DFT results

1. ordered Ge0.5Si0.5O2 (P2_1): HSE06@PBE calculated Eg (direct) 6.479 eV
2. B1 Ga1 P2 (P-6m2): rVV10 elastic constant C33 23.42 GPa, elastic constant C44 5.59 GPa, Voigt-Reuss-Hill Poisson ratio ν_VRH 0.290
3. AlPAs2 (P-3m1): rVV10 density of states N(E) averaged over approximately EF ± 0.2 eV 0.242 states/eV per atom
4. Ga1 In1 O3 (R-3): SevenNet-0 (machine-learned potential) formation enthalpy -1.7 eV atom⁻¹
5. Fe2 Lu1 Si3 (I4/mmm): PBE lattice constant a 3.874 Å, unit-cell parameter c 23.87 Å
6. SiO2 (P6222), +1.5% uniaxial strain along [1-100]: PBEsol volume per atom 14 Å³/atom; vs measured: unstrained SiO2 (P6222): volume = 13.23 Å³/atom (diffraction)
7. Ag3 Au3 Cu2 (P-4m2), biaxial ε∥ = +3%, (001) plane: PBE strain component in the direction normal to (001) -4.519 %
8. L12 Cu3Ag, +2% biaxial strain parallel to (001), zero out-of-plane strain: PBEsol (remark: without LO-TO splitting) top zone-centre optical mode 213 cm⁻¹
9. Ba1 O6 Pb1 Sn1 Ti1 (F-43m), under uniaxial strain of -1.2% in the [001] direction: LDA calculated bandgap energy 3.0 eV
10. B2 AuZn: PBE volume per atom 16 Å³/atom; vs measured: volume = 16.23 Å³/atom (diffraction)
11. Al2 Ga5 In1 N8 (P-42m): MACE-MPA-0 (machine-learned potential) formation enthalpy -0.7 eV atom⁻¹
12. AgInSe2 (I4/mcm): r²SCAN volume per atom 24 Å³/atom; vs measured: AgInSe2 (I-42d): volume = 27.27 Å³/atom (diffraction)
13. ZrGeO4 (zirconium germanate) (P-4m2): SevenNet-l3i5 (machine-learned potential) formation enthalpy -2.2 eV atom⁻¹
14. Ge1 Sb4 Sn1 Te8 (C2/m): MACE-MPA-0 (machine-learned potential) frequency of the lowest Γ-point optical mode (negative values denote imaginary frequencies) 19.48 cm⁻¹
15. Cu1 Ga1 Ni4 Se8 (F-43m): MACE-MPA-0 (machine-learned potential) formation enthalpy -0.3 eV atom⁻¹
16. MnBi (manganese bismuth) (P6_3/mmc), biaxial ε∥ = -1.2%, (0001) plane: PBEsol (remark: doubtful) total energy per atom referenced to zero strain 2.518 meV per atom
17. Ga1 In1 N8 Y6 (C2/m): LDA lattice constant a 21.50 Å, length of lattice vector b 3.372 Å, unit-cell parameter c 5.836 Å, D_calc 6.542 g/cc, mean nearest-neighbour distance 2.335 Å, angle β between the conventional lattice vectors a and c 95.13 deg
18. PtNiCu2 (C2/m): SevenNet-0 (machine-learned potential) volume per atom 13 Å³/atom
19. ordered In0.5Al0.5N (P-4m2): PBEsol elastic constant C33 222.5 GPa, elastic constant C44 110.0 GPa, Voigt-Reuss-Hill Poisson ratio ν_VRH 0.295, empirically predicted hardness HV 11.90 GPa, longitudinal wave velocity of the polycrystalline aggregate 7.013 km/s, polycrystalline transverse sound velocity 3.779 km/s
20. Hf1 N3 Nb1 Zr1 (Imm2), under uniaxial strain of -2% in the [100] direction: PET-MAD-S 1.6 (machine-learned potential) volume per atom 11 Å³/atom
21. CdHgSSe (Pmm2), +3.6% biaxial strain in the (001) plane, other dimensions held: PBE total energy per atom referenced to zero strain 20.18 meV per atom, average in-plane normal stress (+ tensile, − compressive) 3.064 GPa
22. Ba2ZrTiO6 (P4/mmm): PBE formation enthalpy -3.2 eV atom⁻¹
23. Co1 Fe1 Ni5 Pd1 (P4/mmm): AM05 density of states N(E) averaged over approximately EF ± 0.2 eV 1.331 states/eV per atom, spin polarization P close to the Fermi level -77.83 %, largest on-site spin moment 2.925 μ_B
24. HgIn2S4 (mercury indium sulfide) (Fd-3m): r²SCAN (remark: doubtful: it includes the strain energy of another functional's geometry) formation enthalpy -0.6 eV atom⁻¹